IrRhIn2 (space group Fm-3m)
functional: HISS+SOC
calculated bandgap: 0.0 eV

monoclinic Hf2TiSe2Te4 (space group C2/m, no. 12)
functional: HSE06+D3(BJ)
calculated bandgap: 0.0 eV

orthorhombic intermetallic TaNb2W2Mo (space group Cmmm, no. 65), (010) face, 11.4 Å film
functional: DFT (PBEsol)
calculated bandgap: 0.0 eV

orthorhombic cesium rubidium magnesium bromide CsRb2MgBr5 (space group Immm, no. 71), (100) face, 7.9 Å film
functional: DFT-LDA
calculated bandgap: 2.8 eV

monoclinic NbMoS3Se (space group Cm, no. 8), nanosheet, 2 layers
functional: HSE06+D3(BJ)
remark: doubtful: the run may have ended in a false, metastable or unconverged electronic or spin state
calculated bandgap: 0.0 eV

orthorhombic Ag3SF2 (space group Immm, no. 71), (010) face, 7.3 Å film
functional: DFT (PBEsol)
calculated bandgap: 0.0 eV

LaPd2Ga (space group R-3m), (10-10) surface, 7.6 Å film
functional: HSE06 hybrid DFT
calculated bandgap: 0.0 eV

orthorhombic intermetallic TiNb5Mo6 (space group Immm, no. 71), (001) face, 20.3 Å film
functional: DFT-LDA
calculated bandgap: 0.0 eV

rhombohedral intermetallic Sc4PtNi2Au (space group R-3m, no. 166)
functional: DFT (PBEsol)
calculated bandgap: 0.0 eV

chalcopyrite AgGaSe2 (space group I-42d)
functional: HSE06 hybrid DFT
calculated bandgap: 1.5 eV
observed: band gap 1.83 eV (direct)

Sc5FeZn4 (space group P4/mmm), (110) surface, 9.1 Å film
functional: HSE06 hybrid DFT
calculated bandgap: 0.0 eV

orthorhombic ytterbium platinum germanide YbPtGe (space group Pnma, no. 62), (010) face, 8.7 Å film
functional: r2SCAN+D3(BJ)-ATM
calculated bandgap: 0.0 eV
observed: bulk YbPtGe (Pnma): band gap 0 eV (a metal, no gap)

monoclinic yttrium lutetium scandium oxide Y2LuScO6 (space group P21/c, no. 14), (010) face, 5.5 Å film
functional: HISS
calculated bandgap: 5.1 eV

tetragonal Ag2HgSiS4 (space group I-42m, no. 121)
functional: GW (G0W0 from HSE06)
calculated bandgap: 1.8 eV

TaMn5Al4 (space group P4/mmm), (101) surface, 11.7 Å film
functional: HSE06 hybrid DFT
calculated bandgap: 0.0 eV

V7Sn (space group I4/mmm), (100) surface, 10.6 Å film
functional: HSE12s
calculated bandgap: 0.0 eV

rhombohedral intermetallic FeNi6 (space group R-3, no. 148), (10-11) face, 12.3 Å film
functional: HSE06 hybrid DFT
calculated bandgap: 0.0 eV

PbSe (space group P63/mmc), (10-10) surface, 14.6 Å film
functional: HSE06 hybrid DFT
calculated bandgap: 0.7 eV
observed: bulk PbSe (cubic, Fm-3m): band gap 0.28 eV

intermetallic TaIr, film, in (101) orientation,, about 11 Å thick ({210} on the underlying cubic axes), with Co for the outermost Ir
functional: HSE06 hybrid DFT
calculated bandgap: 0.0 eV

monoclinic intermetallic Ti3Cu2Al4 (space group C2/m, no. 12)
functional: HISS
calculated bandgap: 0.0 eV

cubic intermetallic TiTaNbIr (space group F-43m, no. 216)
functional: HSE06 hybrid DFT
calculated bandgap: 0.0 eV

CaNiSnGe2 (space group Fmm2)
functional: PBEsol+DMFT
calculated bandgap: 0.0 eV

orthorhombic BeMgGe2N4 (space group Ama2, no. 40)
functional: HSE06 hybrid DFT
calculated bandgap: 3.2 eV

monoclinic thallium indium fluoride TlInF3 (space group C2/m, no. 12), (110) face, 4.2 Å film
functional: vdW-DF-cx
calculated bandgap: 3.2 eV

tetragonal intermetallic Ta2NbW5 (space group I4/mmm, no. 139), (100) face, 4.5 Å film
functional: HSE06 hybrid DFT
calculated bandgap: 0.0 eV

tetragonal intermetallic MgHoSn (space group I4/mmm, no. 139)
functional: WC
calculated bandgap: 0.0 eV

tetragonal intermetallic Zr2TiGa2 (space group P4/mbm, no. 127), (100) face, 3.5 Å film
functional: HSE06 hybrid DFT
calculated bandgap: 0.0 eV

tetragonal intermetallic TaRh5Ga4 (space group P4/mmm, no. 123)
functional: HSEsol
calculated bandgap: 0.0 eV

hexagonal intermetallic MgYAl (space group P-62m, no. 189)
functional: OFR2
calculated bandgap: 0.0 eV

triclinic LiC2HO2 (space group P-1, no. 2), (010) face, 14.1 Å film
functional: r2SCAN+rVV10
calculated bandgap: 3.4 eV

tetragonal intermetallic RhCoNiAl3 (space group P4mm, no. 99), (110) face, 4.1 Å film
functional: r2SCAN meta-GGA
calculated bandgap: 0.0 eV

hexagonal barium gold tin arsenide Ba2Au2SnAs (space group P-6m2, no. 187)
functional: HSE06 hybrid DFT
calculated bandgap: 0.0 eV